Relaxed structures from a DFT study of Bi on Zn's site in ZnTe (F-43m)

They can include metastable forms and reference structures, such as a clean host or a free molecule. Learned potentials proposed many of the starting structures, and made any amorphous part.

A periodic cell (BiTe27Zn26, charge +1), relaxed in r2SCAN+rVV10:
54
Lattice="9.1221 0 -9.1221 0 9.1221 -9.1221 9.1221 9.1221 0" pbc="T T T"
Te 13.642 13.637 -16.714
Te 10.737 10.749 -16.617
Te 16.456 16.535 -16.442
Te 10.625 7.586 -13.661
Te 13.66 10.62 -13.692
Te 10.638 13.64 -13.701
Te 16.691 13.655 -13.672
Te 13.669 16.674 -13.673
Te 7.588 10.64 -13.642
Zn 12.15 12.145 -12.158
Zn 6.088 6.08 -12.139
Zn 9.12 9.123 -12.138
Zn 6.093 12.199 -12.135
Te 10.915 16.536 -10.872
Te 16.56 10.854 -10.8
Te 13.683 13.654 -10.652
Te 10.638 4.583 -10.642
Te 7.597 7.593 -10.635
Te 13.678 7.603 -10.617
Te 4.59 10.639 -10.637
Te 10.636 10.636 -10.631
Te 7.617 13.7 -10.611
Bi 9.052 18.119 -9.168
Zn 3.103 6.02 -9.073
Zn 15.136 6.025 -9.121
Zn 9.117 6.099 -9.111
Zn 6.096 9.119 -9.109
Zn 12.147 9.126 -9.107
Zn 9.123 12.156 -9.109
Zn 6.017 3.101 -9.043
Te 7.593 4.581 -7.588
Te 4.576 7.587 -7.596
Te 10.636 7.596 -7.593
Te 7.601 10.635 -7.594
Te 13.657 10.641 -7.582
Te 10.629 13.687 -7.596
Zn 3.04 3.069 -6.071
Zn 12.14 6.07 -6.088
Zn 9.121 9.124 -6.082
Zn 6.069 12.142 -6.086
Zn 5.981 0.069 -5.967
Zn 9.044 3.067 -6.039
Zn 0.017 6.026 -6.013
Zn 6.082 6.091 -6.045
Zn 3.057 9.052 -6.049
Te 10.646 10.642 -4.575
Te 4.564 4.561 -4.545
Te 7.615 7.601 -4.545
Zn 3.129 0.072 -3.118
Zn 0.067 3.108 -3.101
Zn 9.113 6.031 -3.083
Zn 6.041 9.089 -3.066
Zn 3.058 6.093 -3.033
Zn 3.062 3.067 -0.07

A periodic cell (BiTe27Zn26, charge -1, atomic moments summing to 1.3 μB), relaxed in r2SCAN+rVV10 with forces of up to 0.12 eV/Å left:
54
Lattice="9.1221 0 -9.1221 0 9.1221 -9.1221 9.1221 9.1221 0" pbc="T T T"
Te 10.511 10.523 -16.852
Te 13.597 13.612 -16.709
Te 16.25 16.567 -16.245
Zn 12.093 9.219 -15.265
Zn 15.176 12.18 -15.176
Zn 12.166 15.219 -15.186
Zn 9.044 6.082 -15.088
Te 10.643 13.602 -13.767
Te 10.616 7.642 -13.68
Te 13.675 10.61 -13.682
Te 13.697 16.77 -13.698
Te 7.616 10.757 -13.637
Te 16.71 13.602 -13.595
Zn 9.102 9.168 -12.154
Zn 12.185 12.186 -12.184
Zn 15.189 15.214 -12.168
Zn 12.142 6.143 -12.145
Zn 15.26 9.214 -12.099
Zn 9.062 2.988 -12.044
Te 11.214 16.497 -11.201
Te 10.635 4.575 -10.64
Te 7.588 7.619 -10.649
Te 13.678 7.639 -10.619
Te 10.63 10.686 -10.633
Te 4.602 10.758 -10.617
Te 13.774 13.594 -10.642
Te 7.62 13.806 -10.609
Te 16.847 10.51 -10.512
Zn 6.197 2.982 -9.172
Zn 3.15 6.076 -9.176
Bi 9.176 16.88 -9.161
Zn 12.048 3.004 -9.057
Zn 9.114 6.1 -9.122
Zn 6.085 9.168 -9.133
Zn 12.152 9.163 -9.103
Zn 9.126 12.238 -9.115
Zn 15.1 6.09 -9.042
Te 7.6 4.573 -7.601
Te 4.559 7.642 -7.618
Te 10.642 7.612 -7.596
Te 7.609 10.686 -7.606
Te 13.634 10.749 -7.617
Te 10.614 13.809 -7.618
Zn 9.178 2.996 -6.191
Zn 3 3.177 -6.117
Zn 6.095 6.139 -6.093
Zn 9.137 9.161 -6.085
Zn 5.949 0.271 -5.946
Te 4.555 4.635 -4.558
Te 7.62 7.638 -4.558
Te 10.62 10.752 -4.604
Zn 3.196 0.286 -3.19
Zn 9.182 6.085 -3.13
Zn 6.118 3.182 -2.996

A periodic cell (BiTe27Zn26, charge -3), relaxed in r2SCAN+rVV10 with forces of up to 0.30 eV/Å left:
54
Lattice="9.1221 0 -9.1221 0 9.1221 -9.1221 9.1221 9.1221 0" pbc="T T T"
Zn 15.153 15.177 -18.101
Te 10.461 10.6 -16.763
Te 16.83 16.709 -16.815
Te 13.57 13.672 -16.62
Zn 12.07 9.244 -15.234
Zn 9.182 12.18 -15.185
Zn 18.133 15.178 -15.151
Zn 15.131 12.174 -15.125
Zn 12.111 15.276 -14.968
Te 14.115 16.806 -14.112
Te 10.584 7.617 -13.666
Te 13.615 10.634 -13.602
Te 7.592 10.714 -13.645
Te 10.51 13.667 -13.589
Te 16.654 13.661 -13.578
Zn 12.129 6.158 -12.104
Zn 9.076 9.146 -12.131
Zn 12.126 12.226 -12.102
Zn 15.032 15.275 -12.144
Zn 9.02 3.038 -12.015
Zn 15.25 9.248 -12.048
Te 11.857 16.427 -11.891
Zn 9.133 15.327 -11.793
Te 10.601 4.612 -10.585
Te 7.527 7.615 -10.613
Te 13.681 7.623 -10.562
Te 10.595 10.642 -10.572
Te 4.521 10.725 -10.569
Te 16.775 10.616 -10.453
Te 7.494 13.604 -10.532
Te 13.615 13.709 -10.529
Bi 9.893 17 -9.879
Zn 15.192 12.197 -9.19
Zn 5.981 9.117 -9.074
Zn 11.838 15.357 -9.134
Zn 12.025 3.039 -8.991
Zn 9.059 6.12 -9.041
Zn 12.148 9.145 -9.043
Zn 9.041 12.139 -9.011
Te 4.454 7.599 -7.569
Te 13.659 10.731 -7.586
Te 7.546 4.585 -7.537
Te 10.617 7.618 -7.504
Te 7.527 10.591 -7.503
Te 10.571 13.624 -7.501
Zn 6.386 0.206 -6.383
Zn 3.002 3.094 -6.015
Zn 6.079 6.214 -6.045
Zn 9.096 9.12 -5.944
Te 4.539 4.625 -4.517
Te 10.605 10.732 -4.506
Te 7.588 7.601 -4.42
Zn 3.531 0.374 -3.495
Zn 6.026 3.08 -2.982

A periodic cell (BiTe27Zn26, charge -2, atomic moments summing to 0.7 μB), relaxed in r2SCAN+rVV10 with forces of up to 0.15 eV/Å left:
54
Lattice="9.1221 0 -9.1221 0 9.1221 -9.1221 9.1221 9.1221 0" pbc="T T T"
Zn 12.043 12.126 -18.159
Zn 15.135 15.177 -18.135
Te 10.498 10.523 -16.838
Te 13.607 13.617 -16.678
Te 16.549 16.659 -16.514
Zn 9.215 12.134 -15.284
Zn 12.096 9.253 -15.223
Zn 9.047 6.051 -15.097
Zn 15.169 12.155 -15.147
Zn 12.156 15.2 -15.116
Te 13.869 16.758 -13.827
Te 10.621 7.627 -13.668
Te 10.573 13.632 -13.694
Te 13.642 10.649 -13.625
Te 7.638 10.724 -13.646
Te 16.685 13.63 -13.591
Zn 12.164 6.162 -12.12
Zn 9.12 9.16 -12.128
Zn 15.251 9.252 -12.081
Zn 12.209 12.275 -12.113
Zn 15.133 15.165 -12.098
Zn 9.062 3.03 -12.044
Te 11.578 16.322 -11.54
Te 10.64 4.597 -10.62
Te 7.579 7.615 -10.633
Te 13.708 7.636 -10.588
Te 4.583 10.741 -10.61
Te 10.648 10.676 -10.608
Te 7.582 13.705 -10.588
Te 16.823 10.583 -10.509
Te 13.675 13.699 -10.496
Bi 9.396 16.894 -9.599
Zn 15.266 12.17 -9.228
Zn 9.106 6.117 -9.085
Zn 6.053 9.145 -9.119
Zn 12.171 9.165 -9.075
Zn 9.11 12.189 -9.081
Zn 2.584 6.584 -8.895
Te 7.6 4.565 -7.587
Te 10.655 7.616 -7.558
Te 4.541 7.662 -7.552
Te 7.582 10.65 -7.577
Te 13.683 10.733 -7.605
Te 10.599 13.694 -7.53
Zn 6.128 0.201 -6.099
Zn 3.047 3.116 -6.07
Zn 6.099 6.116 -6.084
Zn 9.123 9.144 -6.048
Te 10.614 10.744 -4.579
Te 4.564 4.619 -4.53
Te 7.576 7.649 -4.53
Zn 3.271 0.295 -3.277
Zn 6.106 3.114 -3.007
Zn 9.133 6.253 -2.932

A periodic cell (BiTe27Zn26, atomic moments summing to 0.7 μB), relaxed in r2SCAN+rVV10:
54
Lattice="9.1221 0 -9.1221 0 9.1221 -9.1221 9.1221 9.1221 0" pbc="T T T"
Zn 12.077 12.083 -18.176
Zn 15.125 15.166 -18.174
Te 10.478 10.497 -16.881
Te 13.61 13.603 -16.708
Te 16.408 16.521 -16.323
Zn 12.072 9.187 -15.289
Zn 9.188 12.087 -15.279
Zn 15.191 12.162 -15.189
Zn 12.172 15.193 -15.182
Zn 9.158 6.054 -15.087
Te 10.664 7.631 -13.654
Te 13.625 10.625 -13.735
Te 10.646 13.61 -13.74
Te 7.634 10.708 -13.625
Te 16.725 13.64 -13.643
Te 13.706 16.697 -13.649
Zn 15.157 9.156 -12.198
Zn 12.17 12.163 -12.169
Zn 9.18 15.176 -12.222
Zn 6.114 6.076 -12.125
Zn 12.19 6.131 -12.125
Zn 9.128 9.14 -12.137
Zn 6.134 12.253 -12.104
Te 11.033 16.524 -10.938
Te 16.568 10.868 -10.786
Te 10.685 4.59 -10.602
Te 7.617 7.607 -10.621
Te 13.704 7.633 -10.595
Te 4.613 10.709 -10.602
Te 10.651 10.658 -10.617
Te 13.714 13.644 -10.636
Te 7.651 13.766 -10.582
Zn 3.153 6.054 -9.076
Zn 9.135 6.1 -9.1
Zn 6.1 9.14 -9.109
Zn 12.162 9.147 -9.091
Zn 9.14 12.187 -9.097
Zn 6.068 3.117 -9.014
Te 4.586 7.631 -7.572
Te 10.661 7.607 -7.575
Te 7.62 10.658 -7.585
Te 13.668 10.676 -7.559
Te 10.648 13.736 -7.59
Te 7.634 4.589 -7.549
Zn 3.055 3.122 -6.055
Zn 9.146 9.147 -6.074
Zn 6.114 6.131 -6.044
Zn 6.007 0.139 -5.917
Te 10.677 10.672 -4.564
Te 4.59 4.607 -4.524
Te 7.639 7.638 -4.527
Zn 3.195 0.136 -3.101
Zn 0.1 3.112 -3.042
Bi 8.578 8.418 -0.524

A periodic cell (BiTe27Zn26, atomic moments summing to 0.7 μB), relaxed in r2SCAN+rVV10 with forces of up to 0.16 eV/Å left:
54
Lattice="9.1221 0 -9.1221 0 9.1221 -9.1221 9.1221 9.1221 0" pbc="T T T"
Te 13.611 13.604 -16.753
Te 10.718 10.744 -16.658
Te 16.289 16.536 -16.379
Zn 18.158 15.166 -15.132
Te 10.621 13.602 -13.753
Te 10.589 7.62 -13.715
Te 13.719 10.6 -13.656
Te 7.553 10.679 -13.673
Te 13.639 16.7 -13.73
Te 16.692 13.582 -13.633
Zn 12.127 6.13 -12.189
Zn 9.085 9.141 -12.171
Zn 12.16 12.144 -12.194
Zn 15.173 15.188 -12.199
Zn 15.275 9.167 -12.096
Zn 18.175 12.088 -12.095
Te 11.01 16.526 -11.083
Te 10.602 4.574 -10.698
Te 7.566 7.592 -10.681
Te 13.653 7.621 -10.661
Te 4.576 10.684 -10.698
Te 10.61 10.653 -10.662
Te 13.744 13.58 -10.68
Te 7.604 13.776 -10.645
Te 16.843 10.514 -10.525
Zn 9.099 6.089 -9.152
Zn 6.076 9.144 -9.167
Zn 15.276 12.087 -9.192
Zn 9.098 12.193 -9.155
Zn 12.255 15.159 -9.209
Zn 15.081 6.059 -9.134
Zn 12.133 9.137 -9.133
Bi 0.425 8.321 -8.702
Te 4.543 7.618 -7.657
Te 10.581 13.775 -7.673
Te 7.559 4.571 -7.646
Te 10.618 7.593 -7.632
Te 7.587 10.653 -7.642
Te 13.611 10.717 -7.647
Zn 9.024 3.059 -6.115
Zn 6.069 6.127 -6.121
Zn 12.123 6.058 -6.123
Zn 3.07 9.13 -6.06
Zn 9.117 9.139 -6.119
Zn 6.054 12.145 -6.096
Zn 12.107 12.277 -6.147
Zn 5.9 0.172 -6.005
Te 4.532 4.615 -4.598
Te 7.591 7.623 -4.596
Te 10.602 10.72 -4.641
Zn 3.121 0.177 -3.231
Zn 9.115 6.06 -3.165
Zn 6.079 3.156 -3.051
Zn 3.008 3.064 -0.109

A periodic cell (BiTe27Zn26, atomic moments summing to 0.7 μB), relaxed in r2SCAN+rVV10 with forces of up to 0.15 eV/Å left:
54
Lattice="9.1221 0 -9.1221 0 9.1221 -9.1221 9.1221 9.1221 0" pbc="T T T"
Zn 12.063 12.087 -18.164
Zn 15.109 15.154 -18.185
Te 10.472 10.518 -16.851
Te 13.605 13.588 -16.699
Te 16.375 16.491 -16.296
Zn 12.048 9.181 -15.28
Zn 9.166 12.11 -15.265
Zn 15.174 12.145 -15.172
Zn 12.177 15.202 -15.183
Zn 9.141 6.034 -15.086
Te 10.631 7.624 -13.657
Te 13.613 10.601 -13.722
Te 10.65 13.612 -13.732
Te 7.608 10.711 -13.636
Te 16.726 13.612 -13.628
Te 13.688 16.701 -13.629
Zn 15.154 9.142 -12.196
Zn 12.158 12.149 -12.166
Zn 6.103 6.059 -12.132
Zn 12.152 6.134 -12.124
Zn 9.098 9.145 -12.14
Te 10.979 16.575 -10.922
Te 16.573 10.844 -10.764
Te 10.663 4.587 -10.592
Te 7.586 7.606 -10.626
Te 13.689 7.628 -10.601
Te 4.588 10.72 -10.613
Te 10.63 10.652 -10.623
Te 13.692 13.642 -10.629
Te 7.632 13.766 -10.61
Zn 3.133 6.083 -9.115
Zn 9.104 6.105 -9.1
Zn 12.15 9.15 -9.096
Zn 6.078 9.16 -9.117
Zn 9.116 12.197 -9.112
Zn 6.054 3.115 -9.02
Te 4.555 7.645 -7.589
Te 10.65 7.601 -7.582
Te 7.605 10.663 -7.592
Te 13.658 10.675 -7.568
Te 10.628 13.755 -7.62
Te 7.604 4.593 -7.549
Zn 3.033 3.149 -6.09
Zn 6.084 6.157 -6.064
Zn 9.139 9.159 -6.085
Zn 5.989 0.136 -5.927
Te 10.666 10.687 -4.582
Te 4.556 4.625 -4.548
Te 7.627 7.644 -4.541
Zn 3.167 0.149 -3.106
Zn 9.181 6.063 -3.118
Zn 0.102 3.094 -3.027
Zn 6.097 3.144 -3.007
Bi 8.569 8.43 -0.45

A periodic cell (BiTe27Zn26, charge -1), relaxed in r2SCAN+rVV10 with forces of up to 0.34 eV/Å left:
54
Lattice="9.1221 0 -9.1221 0 9.1221 -9.1221 9.1221 9.1221 0" pbc="T T T"
Te 13.727 13.711 -16.742
Te 10.995 11.115 -16.396
Te 16.493 16.58 -16.407
Zn 15.071 12.057 -15.153
Zn 18.168 15.101 -15.043
Te 13.564 10.409 -13.811
Te 7.603 10.689 -13.675
Te 13.669 16.713 -13.692
Te 10.568 7.512 -13.566
Te 16.641 13.535 -13.64
Te 10.641 13.702 -13.644
Zn 12.227 12.052 -12.29
Zn 15.198 9.295 -12.174
Zn 15.192 15.169 -12.174
Zn 12.201 6.105 -12.103
Zn 9.103 9.158 -12.136
Zn 18.161 12.094 -12.096
Te 10.973 16.57 -10.863
Te 10.6 4.578 -10.693
Te 7.578 7.599 -10.666
Te 13.733 13.534 -10.718
Te 13.711 7.652 -10.636
Te 16.79 10.543 -10.584
Te 4.583 10.689 -10.65
Te 10.639 10.67 -10.642
Te 7.632 13.755 -10.617
Zn 12.191 3.188 -9.217
Zn 3.209 5.968 -9.179
Zn 15.279 12.09 -9.205
Zn 9.12 6.099 -9.133
Zn 15.2 6.141 -9.118
Zn 12.157 9.141 -9.121
Zn 6.112 9.16 -9.137
Zn 9.147 12.214 -9.101
Bi 0.631 8.711 -8.533
Te 4.684 7.512 -7.669
Te 7.567 4.575 -7.649
Te 10.643 7.599 -7.607
Te 7.61 10.671 -7.603
Te 13.659 10.693 -7.613
Te 10.637 13.773 -7.601
Zn 2.515 8.485 -6.61
Zn 3.022 3.113 -6.098
Zn 9.054 3.181 -6.071
Zn 12.152 6.062 -6.098
Zn 9.131 9.138 -6.087
Zn 5.974 0.11 -6
Zn 6.158 6.104 -6.048
Te 4.574 4.597 -4.557
Te 10.636 10.687 -4.581
Te 7.623 7.649 -4.529
Zn 3.119 0.107 -3.134
Zn 6.112 3.115 -3.02
Zn 9.145 6.133 -3.047

A periodic cell (BiTe27Zn26, charge -1), relaxed in r2SCAN+rVV10 with forces of up to 0.21 eV/Å left:
54
Lattice="9.1221 0 -9.1221 0 9.1221 -9.1221 9.1221 9.1221 0" pbc="T T T"
Te 10.476 10.635 -16.778
Te 13.551 13.621 -16.639
Te 16.39 16.59 -16.519
Zn 12.043 9.25 -15.262
Zn 9.244 12.215 -15.185
Zn 15.16 12.161 -15.174
Zn 18.149 15.223 -15.159
Zn 12.097 15.188 -15.075
Te 13.815 16.725 -13.759
Te 10.585 7.639 -13.705
Te 7.607 10.723 -13.665
Te 13.606 10.656 -13.68
Te 16.732 13.605 -13.641
Te 10.496 13.747 -13.58
Zn 12.118 6.142 -12.18
Zn 9.086 9.163 -12.15
Zn 15.172 9.171 -12.203
Zn 12.123 12.255 -12.186
Zn 6.103 6.059 -12.145
Te 11.437 16.361 -11.302
Te 16.819 10.521 -10.66
Te 10.632 4.589 -10.637
Te 7.583 7.62 -10.628
Te 13.669 7.611 -10.649
Te 10.627 10.671 -10.636
Te 4.584 10.757 -10.577
Te 13.84 13.531 -10.62
Te 7.5 13.662 -10.591
Bi 9.124 17.228 -9.651
Zn 3.234 6.098 -9.169
Zn 6.24 2.95 -9.093
Zn 15.026 5.985 -9.064
Zn 9.104 6.11 -9.101
Zn 12.149 9.139 -9.127
Zn 6.078 9.166 -9.112
Zn 9.099 12.195 -9.123
Zn 12.036 3.026 -9.03
Te 10.597 13.835 -7.697
Te 7.617 4.568 -7.577
Te 10.662 7.599 -7.582
Te 4.536 7.681 -7.581
Te 7.607 10.672 -7.579
Te 13.646 10.708 -7.625
Zn 2.995 3.187 -6.168
Zn 6.065 6.12 -6.126
Zn 9.151 9.152 -6.091
Zn 6.054 0.18 -6.046
Te 4.53 4.619 -4.586
Te 7.559 7.657 -4.626
Te 10.695 10.7 -4.618
Zn 3.31 0.239 -3.184
Zn 6.052 3.095 -3.056
Zn 0.049 3.015 -3.013
Zn 8.859 6.45 -2.709

A periodic cell (BiTe27Zn26, charge -3), relaxed in r2SCAN+rVV10 with forces of up to 0.17 eV/Å left:
54
Lattice="9.1221 0 -9.1221 0 9.1221 -9.1221 9.1221 9.1221 0" pbc="T T T"
Zn 12.163 12.155 -18.194
Zn 15.367 15.396 -18.038
Bi 17.382 17.022 -17.379
Te 10.593 10.586 -16.896
Te 13.691 13.658 -16.783
Zn 12.125 9.237 -15.286
Zn 9.254 12.138 -15.301
Zn 17.98 15.421 -15.331
Zn 15.212 12.202 -15.207
Zn 12.232 15.217 -15.197
Te 15.186 16.465 -15.162
Te 10.643 7.612 -13.769
Te 13.72 10.623 -13.702
Te 7.673 10.751 -13.721
Te 10.648 13.632 -13.733
Te 16.779 13.645 -13.671
Te 13.066 16.503 -13.054
Zn 9.165 9.156 -12.254
Zn 12.171 6.205 -12.169
Zn 12.212 12.189 -12.188
Zn 15.21 15.225 -12.22
Zn 15.313 9.242 -12.101
Zn 18.217 12.167 -12.145
Zn 9.249 15.211 -12.138
Te 10.694 4.59 -10.677
Te 7.627 7.632 -10.703
Te 10.682 10.637 -10.671
Te 7.635 13.708 -10.653
Te 13.77 7.615 -10.647
Te 16.899 10.613 -10.576
Te 4.625 10.734 -10.649
Te 13.743 13.646 -10.63
Te 10.547 16.814 -10.528
Zn 9.173 6.124 -9.16
Zn 6.106 9.147 -9.15
Zn 12.266 9.151 -9.151
Zn 9.193 12.216 -9.158
Zn 15.304 12.151 -9.224
Zn 12.153 15.218 -9.212
Te 13.721 10.748 -7.656
Te 7.653 4.589 -7.635
Te 4.574 7.62 -7.642
Te 10.714 7.632 -7.614
Te 7.641 10.665 -7.627
Te 10.659 13.727 -7.605
Zn 6.758 0.502 -6.752
Zn 3.1 3.144 -6.137
Zn 6.151 6.154 -6.112
Zn 9.172 9.155 -6.088
Te 4.597 4.642 -4.578
Te 10.666 10.745 -4.61
Te 7.673 7.627 -4.548
Zn 6.149 3.128 -3.083
Zn 2.84 0.264 -2.828

A periodic cell (BiTe64Zn63, charge +1), relaxed in r2SCAN+rVV10 with forces of up to 0.12 eV/Å left:
128
Lattice="-12.1628 0 12.1628 0 12.1628 12.1628 -12.1628 12.1628 0" pbc="T T T"
Zn -6.077 6.072 0.017
Zn -9.042 9.04 0.03
Zn -3.12 3.112 0.057
Zn -9.12 6.083 3.043
Zn -6.073 9.114 3.048
Zn -3.139 0.048 3.14
Zn -6.096 3.052 3.053
Zn -0.062 3.093 3.105
Zn -3.048 6.093 3.052
Zn -12.138 9.041 3.12
Zn -9.073 12.109 3.091
Te -4.562 4.562 4.564
Te -7.601 7.6 4.562
Te -10.65 10.635 4.572
Te -13.693 13.676 4.586
Zn -6.085 0.002 6.085
Zn -9.111 3.052 6.068
Zn -3.053 3.053 6.098
Zn -12.148 6.072 6.087
Zn -6.079 6.087 6.085
Zn -0.018 6.066 6.07
Zn -15.205 9.115 6.098
Zn -9.117 9.115 6.088
Zn -3.043 9.119 6.08
Zn -6.091 12.141 6.073
Zn -12.166 12.157 6.103
Zn -9.128 15.195 6.087
Te -7.599 4.561 7.601
Te -10.644 7.6 7.604
Te -4.558 7.602 7.605
Te -13.687 10.635 7.608
Te -7.605 10.636 7.606
Te -16.725 13.678 7.603
Te -10.645 13.678 7.606
Te -13.685 16.72 7.608
Zn -9.029 0.049 9.029
Zn -12.108 3.113 9.043
Zn -0.027 9.041 9.043
Zn -6.067 3.052 9.113
Zn -15.201 6.087 9.126
Zn -9.112 6.094 9.114
Zn -3.042 6.083 9.122
Zn -18.23 9.115 9.123
Zn -12.162 9.124 9.126
Zn -6.084 9.119 9.12
Zn -3.103 12.124 9.061
Zn -15.203 12.163 9.124
Zn -9.126 12.161 9.125
Zn -12.166 15.2 9.126
Zn -6.094 15.194 9.121
Zn -9.124 18.225 9.12
Te -10.643 4.574 10.641
Te -13.685 7.602 10.641
Te -7.603 7.602 10.643
Te -16.719 10.635 10.64
Te -10.644 10.64 10.645
Te -19.744 13.676 10.637
Te -13.683 13.677 10.644
Te -7.607 13.679 10.644
Te -16.719 16.72 10.642
Te -10.643 16.716 10.644
Te -13.679 19.758 10.648
Te -4.57 10.641 10.65
Zn -9.063 3.095 12.104
Zn -6.095 6.065 12.147
Zn -3.125 9.038 12.137
Bi -12.186 24.25 12.147
Zn -12.165 6.101 12.162
Zn -15.201 9.124 12.165
Zn -9.126 9.124 12.161
Zn -18.224 12.158 12.161
Zn -12.163 12.162 12.164
Zn -6.103 12.16 12.166
Zn -15.201 15.2 12.161
Zn -9.126 15.201 12.166
Zn -12.164 18.227 12.164
Te -13.685 4.572 13.684
Te -16.721 7.6 13.683
Te -10.643 7.601 13.684
Te -19.753 10.634 13.678
Te -13.682 10.64 13.683
Te -7.608 10.636 13.686
Te -16.721 13.679 13.683
Te -10.643 13.678 13.684
Te -4.582 13.678 13.691
Te -19.757 16.726 13.685
Te -13.684 16.715 13.684
Te -7.607 16.721 13.686
Te -16.762 19.72 13.7
Te -10.648 19.759 13.68
Te -22.652 13.849 13.839
Te -13.93 22.588 13.926
Zn -9.132 6.079 15.196
Zn -12.165 9.124 15.201
Zn -6.102 9.111 15.203
Zn -15.201 12.161 15.2
Zn -9.124 12.164 15.203
Zn -18.242 15.193 15.198
Zn -12.161 15.201 15.201
Zn -15.208 18.223 15.204
Te -13.683 7.602 16.724
Te -16.72 10.637 16.721
Te -10.641 10.636 16.719
Te -19.757 13.678 16.733
Te -13.683 13.679 16.719
Te -7.601 13.679 16.726
Te -22.805 16.725 16.733
Te -16.732 16.71 16.723
Te -10.64 16.721 16.719
Te -19.772 19.742 16.719
Te -16.753 22.775 16.749
Te -13.703 19.724 16.757
Zn -9.126 9.112 18.226
Zn -12.161 12.16 18.223
Zn -15.207 15.194 18.232
Zn -18.249 18.233 18.243
Te -16.749 13.68 19.74
Te -10.637 13.679 19.745
Te -13.697 16.734 19.743
Te -22.792 19.722 19.729
Te -19.745 22.774 19.741
Te -13.676 10.64 19.757
Te -19.767 16.711 19.761
Te -16.724 19.747 19.766
Te -13.864 13.882 22.626
Te -22.565 22.591 22.568
Te -16.746 16.734 22.794
Te -19.733 19.724 22.788

A periodic cell (BiTe64Zn63, charge -1), relaxed in r2SCAN+rVV10:
128
Lattice="-12.1628 0 12.1628 0 12.1628 12.1628 -12.1628 12.1628 0" pbc="T T T"
Bi -11.629 11.566 0.227
Zn -9.729 9.711 0.58
Zn -0.056 3.085 3.03
Te -4.561 4.557 4.546
Te -7.603 7.595 4.546
Te -10.646 10.631 4.504
Te -13.686 13.675 4.541
Zn -9.138 9.132 6.049
Zn -12.152 12.139 6.045
Zn -3.045 3.039 6.066
Zn -6.084 6.079 6.065
Zn -6.049 12.144 6.095
Zn -9.127 15.226 6.097
Te -7.603 4.556 7.588
Te -10.642 7.603 7.585
Te -4.562 7.598 7.586
Te -13.686 10.637 7.578
Te -7.608 10.632 7.585
Te -16.721 13.671 7.579
Te -10.652 13.67 7.58
Te -13.682 16.71 7.58
Zn -6.086 3.025 9.098
Zn -9.127 6.086 9.105
Zn -3.034 6.08 9.098
Zn -12.174 9.119 9.107
Zn -6.081 9.126 9.109
Zn -15.207 12.153 9.109
Zn -9.121 12.167 9.108
Zn -12.157 15.203 9.111
Te -10.667 4.567 10.602
Te -13.701 7.596 10.617
Te -7.603 7.601 10.63
Te -16.738 10.617 10.598
Te -10.646 10.638 10.629
Te -4.559 10.656 10.612
Te -19.792 13.661 10.588
Te -13.686 13.678 10.63
Te -7.602 13.683 10.628
Te -16.718 16.708 10.61
Te -10.626 16.726 10.607
Te -13.67 19.775 10.601
Zn -9.089 3.1 12.084
Zn -12.175 6.085 12.14
Zn -6.082 6.06 12.126
Zn -15.222 9.122 12.146
Zn -3.108 9.068 12.1
Zn -18.243 12.157 12.099
Zn -6.079 12.16 12.147
Zn -12.166 18.225 12.113
Zn -9.124 9.126 12.155
Zn -12.165 12.163 12.154
Zn -15.209 15.2 12.155
Zn -9.124 15.215 12.151
Te -13.715 4.57 13.65
Te -16.731 7.569 13.645
Te -16.741 13.673 13.65
Te -4.568 13.705 13.649
Te -10.653 7.6 13.667
Te -13.687 10.633 13.667
Te -7.604 10.642 13.675
Te -19.685 10.675 13.723
Te -10.641 13.68 13.672
Te -19.748 16.728 13.655
Te -13.687 16.722 13.658
Te -7.573 16.715 13.651
Te -16.749 19.716 13.655
Te -10.689 19.669 13.736
Te -22.602 13.873 13.848
Te -13.909 22.569 13.889
Zn -15.21 6.097 15.183
Zn -9.124 6.077 15.168
Zn -18.216 9.081 15.183
Zn -12.165 9.124 15.201
Zn -6.085 9.103 15.174
Zn -15.215 12.161 15.175
Zn -9.122 12.166 15.203
Zn -3.101 12.205 15.206
Zn -18.253 15.193 15.183
Zn -12.167 15.206 15.185
Zn -6.088 15.2 15.186
Zn -15.208 18.233 15.191
Zn -9.084 18.202 15.188
Zn -21.167 12.191 15.27
Zn -12.202 21.145 15.287
Te -13.688 7.598 16.716
Te -16.725 10.631 16.702
Te -10.643 10.64 16.718
Te -13.697 13.682 16.693
Te -7.601 13.683 16.719
Te -22.8 16.707 16.69
Te -16.736 16.714 16.697
Te -10.638 16.716 16.707
Te -19.769 19.75 16.692
Te -16.731 22.787 16.7
Te -19.709 13.716 16.8
Te -13.732 19.686 16.809
Zn -12.162 6.038 18.185
Zn -15.209 9.136 18.228
Zn -9.121 9.111 18.232
Zn -12.177 12.167 18.223
Zn -6.049 12.152 18.191
Zn -15.218 15.201 18.221
Zn -9.136 15.206 18.231
Zn -18.254 18.233 18.225
Zn -12.151 18.205 18.26
Zn -15.244 21.275 18.26
Te -13.731 10.682 19.74
Te -10.697 13.73 19.728
Te -13.703 16.719 19.74
Te -22.8 19.674 19.677
Te -19.685 22.784 19.673
Te -16.725 13.682 19.753
Te -19.779 16.745 19.767
Te -16.768 19.764 19.763
Zn -12.213 9.07 21.102
Zn -9.078 12.214 21.079
Zn -15.228 18.244 21.243
Zn -15.179 12.261 21.319
Zn -18.252 15.21 21.252
Zn -12.265 15.198 21.302
Zn -21.21 18.33 21.333
Zn -18.34 21.199 21.335
Te -22.377 22.389 22.26
Te -13.711 13.73 22.828
Te -16.746 16.737 22.763
Te -19.841 19.829 22.938
Zn -15.231 15.232 24.241
Zn -18.276 18.262 24.212
